DFT results

| Formula | Space group | System | lab value | Method | Result |
|---|---|---|---|---|---|
| P | Pa-3 | at 4.5 GPa | P (Cmce) at ambient pressure: volume = 19.03 Å³/atom (293 K, diffraction) | HSE06+D3(BJ) | volume 13.0 Å³/atom |
| IrPTe | P2₁/c | - | - | PET-MAD-S 1.6 (machine-learned potential) | formation energy -0.59 eV/atom |
| alpha-selenious anhydride | - | strained +4.5% in shear between [110] and [001] | - | r2SCAN+D3(BJ) | median energy of the optical transitions 7.220 eV; energy relative to the unstrained cell 0.747 meV/atom; shear stress 0.401 GPa |
| In₂MoWN₆ | R3 | - | - | DFT (r2SCAN) | density 8.046 g/cm³; mean distance to the nearest neighbour 1.922 Å; lattice constant a 5.384 Å; lattice constant c 14.64 Å; mean distance from the In site to its 6 nearest neighbours 2.281 Å |